zirconium niobium arsenide ZrNbAs (I4/mmm), -1.6% (001) biaxial strain by DFT (PBEsol) (remark: without LO-TO splitting) -> highest-frequency Γ mode without LO–TO splitting 294 1/cm
2H-silicon, +3% [1-100]/[0001] shear strain by DFT (r2SCAN) (remark: without LO-TO splitting) -> highest-frequency Γ mode without LO–TO splitting 514 1/cm [measured: unstrained Si (4-layer polytype, P63/mmc): highest zone-centre phonon = 516 cm⁻¹ (powder, Raman at room temperature)]
CaMg$_2$AsBi (P3m1) by PET-MAD-S 1.6 (machine-learned potential) -> volume 26.6 Å^3/atom
FeF$_4$ (iron tetrafluoride) (Cmmm), +1.5% [100] uniaxial strain by DFT (r2SCAN) (remark: not the ground state) -> net spin moment 0.00 μ_B/atom